DFT results

Formula & Symmetry & Case & Functional & Calculated minimum direct band gap [eV] & lab value \\
\hline
tetragonal ordered Cd$_{0.8}$Hg$_{0.2}$Te (100) surface & #119 & t$_{film}$ = 4.6 Å & HSE06 & 2.343 & bulk Cd0.8Hg0.2Te (alloy, F-43m): band gap 1.05 eV (300 K, optical transmission) \\
monoclinic Mo$_{4}$WS$_{5}$Se$_{5}$ & #8 & - & HSE06+D3(BJ) & 1.893 & - \\
rhombohedral HgK$_{2}$Cs$_{2}$Sb$_{2}$ (11$\bar{2}$0) surface & #166 & t$_{film}$ = 15.2 Å & LDA & 0.483 & - \\
tetragonal CdTl$_{2}$GeS$_{4}$ (100) surface & #121 & t$_{film}$ = 11.5 Å & PBEsol & 0.966 & - \\
RbSrCl2Br & P4/mbm & (100) surface, 7.6 Å film & sX-LDA & 5.355 & - \\
rhombohedral Al$_{5}$PAsSb$_{3}$ (11$\bar{2}$0) surface & #160 & t$_{film}$ = 6.3 Å & HSE06 & 0.683 & - \\
monoclinic Sn$_{2}$Te$_{5}$ (100) surface & #12 & t$_{film}$ = 17.5 Å & HSE06 & 1.261 & - \\
orthorhombic PdRb$_{2}$Cl$_{3}$I (110) surface & #38 & t$_{film}$ = 10.3 Å & HSE06 & 2.534 & - \\
monoclinic HgCd$_{4}$S$_{4}$Te (010) surface & #8 & t$_{film}$ = 8.4 Å & HISS & 2.626 & - \\
orthorhombic Bi$_{2}$Se$_{2}$Te (100) surface & #71 & t$_{film}$ = 8.5 Å & HSE12s & 1.625 & bulk Bi2Se2Te (alloy, R-3m): band gap 0.25 eV (ARPES at 10-80 K) \\
orthorhombic ordered Sc$_{0.6}$Ga$_{0.4}$N (010) surface & #71 & t$_{film}$ = 8.9 Å & HISS & 2.597 & - \\
Mg2SeTe & R-3m & (11-20) surface, 10.0 Å film & HSE06 & 1.165 & - \\